DFT results

orthorhombic perovskite calcium manganite by r2SCAN+U => site magnetic moment (max.) 2.53 μ_B, magnetisation μ_0M 0.00 T, ferromagnetic stabilization energy relative to the lowest competing magnetic order -20 meV per magnetic atom [experiment: ordered moment = 2.6 μB (for Mn)]
SrMgCr(PO₄)₂ (P1̄, no. 2) by r2SCAN+U => site magnetic moment (max.) 3.04 μ_B, magnetisation μ_0M 0.00 T, ferromagnetic stabilization energy relative to the lowest competing magnetic order -50 meV per magnetic atom
YFe₅B₂ (P4/mmm, no. 123) by r²SCAN (remark: the magnetic order is undecided) => site magnetic moment (max.) 2.57 μ_B, magnetisation μ_0M 0.30 T, Fermi-level spin polarization magnitude 12 %, ferromagnetic stabilization energy relative to the lowest competing magnetic order -3 meV per magnetic atom
PaPb3 (Pm-3m) by r²SCAN => site magnetic moment (max.) 1.30 μ_B, magnetisation μ_0M 0.00 T, Fermi-level spin polarization magnitude 0.00 %, ferromagnetic stabilization energy relative to the lowest competing magnetic order -59 meV per magnetic atom
Ni₂MnTi₃(PO₄)₆ (R3, no. 146) by r2SCAN+U => site magnetic moment (max.) 4.12 μ_B, magnetisation μ_0M 0.00 T, ferromagnetic stabilization energy relative to the lowest competing magnetic order -4 meV per magnetic atom
Ni₂Se (Cmcm, no. 63) by r²SCAN (remark: the magnetic order is undecided) => site magnetic moment (max.) 0.60 μ_B, magnetisation μ_0M 0.24 T, Fermi-level spin polarization magnitude 11 %, ferromagnetic stabilization energy relative to the lowest competing magnetic order 0.0 meV per magnetic atom
Ho₂Fe₁₇C₃ (R3̄m, no. 166) by r²SCAN (remark: 4f moments left out) => site magnetic moment (max.) 3.00 μ_B, magnetisation μ_0M 1.79 T, Fermi-level spin polarization magnitude 38 %, ferromagnetic stabilization energy relative to the lowest competing magnetic order 142 meV per magnetic atom
BaLaO (P4/nmm, no. 129) by r2SCAN+rVV10 (remark: the magnetic order is undecided) => site magnetic moment (max.) 0.14 μ_B, magnetisation μ_0M 0.00 T, Fermi-level spin polarization magnitude 0.00 %
Nb₈Fe (Fmmm, no. 69) by r2SCAN+rVV10 => site magnetic moment (max.) 2.11 μ_B, magnetisation μ_0M 0.00 T, Fermi-level spin polarization magnitude 0.00 %, ferromagnetic stabilization energy relative to the lowest competing magnetic order -19 meV per magnetic atom
manganese ferrite (Imma, no. 74) by r2SCAN+U => site magnetic moment (max.) 4.09 μ_B, magnetisation μ_0M 0.76 T, ferromagnetic stabilization energy relative to the lowest competing magnetic order -282 meV per magnetic atom [experiment: MnFe2O4 (spinel, Fd-3m): ordered moment = 4.6 μB (powder, for Mn, 4.2 K, mean over tetrahedral A site, about 81% Mn, rest Fe, neutron diffraction), saturation magnetisation = 0.5 T (saturation)]
SrNiO3 (Pm-3m) by r²SCAN => site magnetic moment (max.) 0.82 μ_B, magnetisation μ_0M 0.25 T, Fermi-level spin polarization magnitude 76 %, ferromagnetic stabilization energy relative to the lowest competing magnetic order 38 meV per magnetic atom
BaMnP₂O₇ (P1̄, no. 2) by r2SCAN+U => site magnetic moment (max.) 4.19 μ_B, magnetisation μ_0M 0.00 T, ferromagnetic stabilization energy relative to the lowest competing magnetic order -3 meV per magnetic atom
Sc₄Co₃Al₁₆ (P4/mmm, no. 123) by r²SCAN => site magnetic moment (max.) 0.91 μ_B, magnetisation μ_0M 0.04 T, Fermi-level spin polarization magnitude 1 %, ferromagnetic stabilization energy relative to the lowest competing magnetic order 8 meV per magnetic atom
NaEuIrH₆ (F4̄3m, no. 216) by r²SCAN => site magnetic moment (max.) 6.75 μ_B, magnetisation μ_0M 0.82 T, ferromagnetic stabilization energy relative to the lowest competing magnetic order 3 meV per magnetic atom
Sc3S2 (R-3m) by r²SCAN => site magnetic moment (max.) 0.24 μ_B, magnetisation μ_0M 0.10 T, Fermi-level spin polarization magnitude 37 %, ferromagnetic stabilization energy relative to the lowest competing magnetic order 6 meV per magnetic atom
NaMnAs (P4/nmm, no. 129) by r²SCAN => site magnetic moment (max.) 3.96 μ_B, magnetisation μ_0M 0.00 T, ferromagnetic stabilization energy relative to the lowest competing magnetic order -461 meV per magnetic atom [experiment: ordered moment = 4.01 μB (powder, for Mn, 14 K, neutron diffraction)]
Fe₂₀Al₃B₆ (Fm3̄m, no. 225) by r²SCAN => site magnetic moment (max.) 2.60 μ_B, magnetisation μ_0M 1.82 T, Fermi-level spin polarization magnitude 29 %, ferromagnetic stabilization energy relative to the lowest competing magnetic order 158 meV per magnetic atom
Zr3HgO (Pm-3m) by r2SCAN+rVV10 (remark: the magnetic order is undecided) => site magnetic moment (max.) 0.20 μ_B, magnetisation μ_0M 0.00 T, Fermi-level spin polarization magnitude 0.00 %, ferromagnetic stabilization energy relative to the lowest competing magnetic order -12 meV per magnetic atom
CrNi₁₂Si₃ (P4/mmm, no. 123) by r²SCAN (remark: the magnetic order is undecided) => site magnetic moment (max.) 2.24 μ_B, magnetisation μ_0M 0.13 T, Fermi-level spin polarization magnitude 36 %, ferromagnetic stabilization energy relative to the lowest competing magnetic order -1 meV per magnetic atom
Ti₅In₂Sn (I4/mmm, no. 139) by r²SCAN => site magnetic moment (max.) 0.63 μ_B, magnetisation μ_0M 0.00 T, Fermi-level spin polarization magnitude 0.00 %
Sc3In (Pm-3m) by r²SCAN => site magnetic moment (max.) 0.48 μ_B, magnetisation μ_0M 0.24 T, Fermi-level spin polarization magnitude 72 %, ferromagnetic stabilization energy relative to the lowest competing magnetic order 11 meV per magnetic atom [experiment: Sc3In (P63/mmc): ordered moment = 0.051 μB (for Sc, magnetisation), net moment = 0.0338 μB/atom (extrapolated to 0 K, by magnetisation measurements)]
FePt5 (Cmmm) by r²SCAN => site magnetic moment (max.) 3.56 μ_B, magnetisation μ_0M 0.68 T, Fermi-level spin polarization magnitude 13 %, ferromagnetic stabilization energy relative to the lowest competing magnetic order 22 meV per magnetic atom
CuMn2O6 (P-31m) by r²SCAN => site magnetic moment (max.) 2.27 μ_B, magnetisation μ_0M 0.42 T, Fermi-level spin polarization magnitude 100 %
Cs2LiMnO4 (Cmc21) by r2SCAN+U (remark: the magnetic order is undecided) => site magnetic moment (max.) 1.54 μ_B, magnetisation μ_0M 0.00 T, ferromagnetic stabilization energy relative to the lowest competing magnetic order 0.0 meV per magnetic atom